Sm3Ru2Ge2 (Pbcm): calculated and measured properties

Volume. Experiment gives 21.26 Å³/atom (diffraction). Calculations give 21.48 Å³/atom with r2SCAN.